First-principles data

Experimentally, Ba3Lu4O9 (R3) has a band gap of 5.64 eV (powder, diffuse reflectance). HISS+SOC predicts that Ba$_{3}$Lu$_{4}$O$_{9}$ in R3 has a theoretical band gap of 5.69 eV. hybrid DFT (HSE06) predicts that Hf$_{2}$ZrTiO$_{8}$ in Cmm2 ((001) in-plane biaxial strain of +1.2%) has a theoretical band gap of 4.28 eV. DFT (LDA) gives InGa$_{5}$Al$_{2}$P$_{8}$ in R3m a theoretical band gap of 0.94 eV. hybrid DFT (HSE06) predicts that B20 CrGe in P2$_{1}$3 (remark: doubtful) has an atomic volume of 16.1 Å3/atom. r2SCAN+SOC predicts that Hf4C3N in Cmmm has a ΔE$_{f}$ of -1.39 eV atom⁻¹. DFT-PBEsol predicts that PtPd2Zn in Pmmm has an electron-phonon resistivity at 300 K of 12.8 μΩ·cm. hybrid DFT (HSE06) gives Ca$_{2}$PtAuP$_{2}$ in P-6m2 an atomic volume of 20.5 Å3/atom. DFT (r2SCAN) predicts that orthorhombic ordered Mg0.5Hg0.5S0.25Se0.25Te0.5 in No. 35 (lattice fixed to that of Cd2Hg2SSeTe2) (remark: without LO-TO splitting) has a highest-frequency Γ mode without LO–TO splitting of 300 cm⁻¹. hybrid DFT (HSE06) gives ZnRu$_{2}$B$_{2}$ in P4/mbm (lattice fixed to that of MgRu$_{2}$B$_{2}$) a theoretical band gap of 0.00 eV. PET-OMAD-S (machine-learned potential) gives VTa2NbC4 in Pmmm (remark: without LO-TO splitting) a highest-frequency Γ mode without LO–TO splitting of 736 cm⁻¹. optB86b-vdW predicts that In$_{2}$NP in Pmm2 has an atomic volume of 20.3 Å3/atom. PET-OMat-S (machine-learned potential) gives Ca$_{2}$FeO$_{3}$ in Immm a softest optical mode frequency at q = 0 (negative if unstable) of 97.39 cm⁻¹.